Simulation summary

IrO₂ (iridium(IV) oxide) (P4₂/mnm) by RPBE => energy of formation -0.62 eV/atom; vs expt.: formation enthalpy -241.5 kJ/mol (298 K)
A15 Nb3Al (Pm-3n) by AM05 => energy of formation -0.18 eV/atom; vs expt.: formation enthalpy -77 kJ/mol (powder, 298 K, Knudsen effusion vapour pressure)
orthorhombic As₂BaZn₂ by HSE06 hybrid DFT => computed least direct gap 0.82 eV
K₂Hg(CN)₄ (potassium mercuricyanide) (Fd3̄m) by rVV10 => isotropic shear modulus 1.74 GPa, isotropic Young's modulus 5.05 GPa, isotropic Poisson's ratio 0.455, elastic constant C11 23.0 GPa, elastic constant C12 16.8 GPa, elastic constant C13 16.8 GPa
nichromite (nickel(II) chromite) by BEEF-vdW => energy of formation -1.65 eV/atom; vs expt.: formation enthalpy -1375.7 kJ/mol (cubic, 298 K)
Bi₄Pb₇Se₁₃ (C2/m), r2SCAN+rVV10 optimized structure by DD-r2SCANH (remark: without spin–orbit coupling, which may invert its bands) => computed band gap 1.02 eV; vs expt.: band gap 0.23 eV (diffuse reflectance)
orthorhombic palladium diselenide, r2SCAN+rVV10 optimized structure by GLLB-SC => computed least direct gap 0.76 eV
IrSe₂ (iridium(IV) selenide) (Pnma) by r2SCANh => lattice constant a 21.041 Å, lattice constant b 3.750 Å, lattice constant c 5.962 Å; vs expt.: a = 20.94, b = 3.74, c = 5.93 Å (diffraction, on the paper's own axes)
CuP2 (P21/c) by vdW-DF3-opt2 => lattice constant a 5.784 Å, lattice constant b 4.812 Å, lattice constant c 7.511 Å, cell angle β 112.64 degrees; vs expt.: a = 5.8, b = 4.806, c = 7.526 Å (X-ray diffraction, on the paper's own axes)
D024 Pd₃Zr (P6₃/mmc) by revTPSS => lattice constant a 5.612 Å, lattice constant c 9.217 Å; vs expt.: a = 5.612, c = 9.235 Å (DO24)
B1 barium monotelluride by vdW-DF-cx => volume 42.1 Å³/atom; vs expt.: volume 42.62 Å³/atom (diffraction)
orthorhombic zinc silicon nitride by OFR2 => energy of formation -0.88 eV/atom
BaCoF₄ (Cmc2₁) by DFT (PBEsol) (remark: in its own antiferromagnetic order) => net moment 0.00 μB/atom
Ti2CS (P63/mmc) by B3LYP => elastic constant C33 365 GPa, elastic constant C44 146 GPa, elastic constant C66 104 GPa
Mo3Sb7 (Im-3m) by BLYP => longitudinal speed of sound 4.30 km/s, transverse speed of sound 2.35 km/s, Debye temperature 270 K; vs expt.: Debye temperature 283 K (polycrystal, calorimetric, relaxation calorimetry)
mullite-type Bi₂Fe₄O₉ by PBE+U => spin moment of Fe 3.85 μB, spin moment of O 0.17 μB; vs expt.: ordered moment 3.52 μB (single crystal, for Fe, 15 K, single-crystal neutron diffraction)